DFT results

GeSb₂Se₂Te₂ (R3m, no. 160), 2D sheet, thickness 1 layer by rVV10 => formation energy -0.09 eV per atom
c-boron nitride, (110) surface plane, thickness t = 5.1 Å by DFT (PBE) => E_surf 2.66 J m⁻²
ordered NiGe₀.₅Si₀.₅ (P2₁, no. 4), (100) surface plane, thickness t = 18.2 Å by DFT-LDA => E_surf 0.80 J m⁻²
Ga₂AlAs₃ (Cc, no. 9) by DFT (PBEsol) => directionally averaged hole effective mass (harmonic mean) 0.155 m0
Zr3NbB8 (P6/mmm) by DFT (PBE) => vt (polycrystal) 5.950 km/s, elastic Debye temperature θD 903.5 K
trigonal barium disilicide (P3̄m1, no. 164), Sr at the Ba position, 1 out of 9 by DFT-LDA => electronic density of states near the Fermi level (within about 0.4 eV) 0.328 states/eV per atom
B2 W₀.₅Mo₀.₅ (Pm3̄m, no. 221), (110) surface plane, thickness t = 13.3 Å by DFT (PBEsol) => vacuum work function 4.78 eV
copper indium oxide (P3m1, no. 156), (112̄0) surface plane, thickness t = 5.1 Å by DFT (PBEsol) => vacuum work function 4.76 eV
GaAlAsSb (Pmm2, no. 25), biaxial ε∥ = -3% on (001) ≡ {001}_tet by HSE06 hybrid DFT => calculated width of the largest electronic gap close to EF 0.739 eV, calculated highest occupied to lowest unoccupied eigenvalue gap 0.739 eV
Mo₃S₄Se₂, Cl at the S position (site 3 of 4) in a sheet, 1 out of 12 by PBE0@PBE (remark: doubtful) => conduction band minimum below the vacuum level 3.27 eV
Bi4Sb4S6Te5Se (Pm) by HSE06+D3(BJ) (remark: doubtful: it includes the strain energy of another functional's geometry) => energy of mixing ΔE_mix (reference states: Bi₂Sb₂S₃Te₃ and Bi₂Sb₂S₃Se₃, both in space group R3m) -4.519 meV per atom
TiWSi₄ (F222, no. 22) by MACE-MPA-0 (machine-learned potential) => VRH shear modulus G 143.9 GPa, Young's modulus E in the Hill approximation 353.0 GPa
Be₅Fe₂Al₄ (C2/m, no. 12), Li at the Be position (site 3 of 3), 1 out of 15 by PET-MAD-S 1.6 (machine-learned potential) => ΔE_sub 1.20 eV
ruthenium metal, (101̄0) surface plane, thickness t = 14.0 Å by PW91 => electronic density of states near the Fermi level (within about 0.2 eV) 1.178 states/eV per atom
AuYS₂ (P3m1, no. 156), (112̄0) surface plane, thickness t = 4.4 Å by r2SCAN meta-GGA (remark: doubtful) => conduction band minimum below the vacuum level 3.10 eV
TaSn₄S₁₀ (P3̄m1, no. 164) by rVV10 => lattice constant a 3.674 Å, c-axis lattice parameter 29.35 Å
rock salt scandium mononitride (Fm3̄m, no. 225) by WC => V/N 11.2 Å3/atom; vs observed: volume 10.94 Å³/atom (diffraction)
silver metagermanate (Pmmn, no. 59), (100) surface plane, thickness t = 6.1 Å by r2SCAN meta-GGA => conduction band minimum below the vacuum level 5.05 eV
Ru₂Cu₃Al₅ (C2/m, no. 12), (110) surface plane, thickness t = 15.9 Å by DFT (PBEsol) => vacuum work function 4.53 eV
CSi₇ (R3m, no. 160), (112̄0) surface plane, thickness t = 7.3 Å by DFT (PBEsol) => E_surf 1.13 J m⁻²
Co₃Ni₅Ge₅Si₃ (Pm, no. 6) by PW91 => electronic density of states near the Fermi level (within about 0.4 eV) 0.376 states/eV per atom
In2AlGa5As8 (Cm) by PET-OMat-S (machine-learned potential) => VRH shear modulus G 32.45 GPa, Young's modulus E in the Hill approximation 81.98 GPa, highest phonon frequency at q = 0 for the cell used in the calculation 333.6 cm⁻¹, energy of mixing ΔE_mix (reference states: InGa₃As₄ and InAl₃As₄, both in space group Amm2) 0.097 meV per atom, ν (Hill average) 0.263, empirical-model Hv 4.900 GPa
Na₃OCl (Pm3̄m, no. 221), Pb at the Na position, 1 out of 24 by DFT (PBEsol) => total magnetization of the cell 0.999 μB, maximum local spin moment 0.256 μB
LaAsTe (Pnma), (010) surface, 8.3 Å film by PBEsol+D3 => ionization potential 4.08 eV